Calculated properties

* RhCo2Ni2Al5 (P4/mmm): HISS volume 11.6 Å³/atom
* Ag (Im-3m): r2SCAN-L volume 17.9 Å³/atom; vs expt.: Ag (Fm-3m): volume 16.87 Å³/atom (diffraction)
* RbSnTe2 (I4/mcm): SevenNet-l3i5 (machine-learned potential) volume 37.8 Å³/atom
* LiGeBiS3 (P3m1): GAM volume 23.5 Å³/atom
* Nb2Te9 (C2/c): r2SCAN+D3(BJ) volume 32.6 Å³/atom
* zeta′-Au5Sn, biaxially strained by -1.5% in the (0001) plane: HSE06 volume 18.1 Å³/atom; vs expt.: unstrained Au5Sn (R32): volume 17.88 Å³/atom (diffraction)
* RuPtAl2 (Pmmm), P4/mmm order with 33% unlike pairs: r2SCAN volume 13.7 Å³/atom
* Na2Ta2Se3S (P3m1), +2% biaxial strain in the (0001) plane: r2SCAN volume 20.1 Å³/atom
* C4H5N3O2 (P1), 4 GPa: HSE06+D3 volume 8.1 Å³/atom; vs expt.: C4H5N3O2 (P1) at ambient pressure: volume 9.69 Å³/atom (105 K, diffraction)
* Cd3HgS2Se2 (R3m): r2SCAN volume 27.3 Å³/atom
* Nb6ZnBi2 (P-62m): r2SCAN+SOC volume 19.5 Å³/atom
* SmAgPb (P63mc): PET-OMat-S (machine-learned potential) volume 26.2 Å³/atom
* Mg4MnCd3S4Te4 (Cm), uniaxial strain ∥ [010]: +3%: PBEsol volume 27.9 Å³/atom
* Al2SSe2 (Cc), uniaxial strain ∥ [001]: +0.5%: MACE-MPA-0 (machine-learned potential) volume 24.8 Å³/atom
* Sn2CrTe2F2 (P-4m2): r2SCAN (remark: not the ground state) volume 23.3 Å³/atom
* CsNbCl6 (R-3m): PBEsol volume 31.3 Å³/atom
* Zr4In2AlGa (Cmmm): r2SCAN+D3(BJ) volume 20.2 Å³/atom
* Ba2Ag4CuGe3 (P-4m2), biaxially strained by +1% in the (001) plane: PET-OMAD-S (machine-learned potential) volume 22.0 Å³/atom
* Lu4CO3 (Cmmm): SevenNet-0 (machine-learned potential) volume 13.5 Å³/atom
* CdHg2S2Se (R3m): Stillinger-Weber (force field) volume 25.9 Å³/atom
* VIrCoGe (P4mm): LDA volume 12.6 Å³/atom
* LaAlO (P4/nmm): PBEsol volume 21.9 Å³/atom
* NbNi5 (C2/m): HSE06 volume 11.5 Å³/atom
* U2Ni3Al (P63/mmc), +1.6% uniaxial strain along [11-20]: SevenNet-0 (machine-learned potential) volume 15.2 Å³/atom